Calculated properties

r2SCAN+U run on CrSb₂O₆ (space group C2/c) finished: elastic shear modulus = 97 GPa, modulus of elasticity in tension = 248 GPa
DFT-PBEsol run on BaLa₁₁ (space group P3̄m1) finished: net magnetic moment μ = 0.00 Bohr magnetons per atom
DFT-r2SCAN run on CsTa₃MoSi₈N₁₆ (space group Pmm2) finished: cell volume per atom = 13.2 Å^3/atom
DFT-r2SCAN run on Ba₄Sr₅B₆N₁₂ (space group P4̄3m) finished: electronic dielectric permittivity εel (r2SCAN meta-GGA) = 4.01
HSEsol run on BaMg16Zn15Te32 (space group C2) finished: volumetric mass density = 4.67 g/cm3
DFT-r2SCAN run on Sc₃Hf₂Pt₂Cu₃Sn₅ (space group C2) finished: volumetric mass density = 9.02 g/cm3, ΔE vs. competing phases = 30 meV atom⁻¹, cohesion energy = 5.05 eV atom⁻¹
r2SCAN+rVV10 run on Zn3As2 (space group P-3m1) finished: cell volume per atom = 18.1 Å^3/atom [experiment: Zn3As2 (Pn-3m): volume 19.61 Å³/atom (diffraction)]
DFT-r2SCAN run on GaSnSbO₆ (space group P4₂nm) finished: bulk modulus = 213 GPa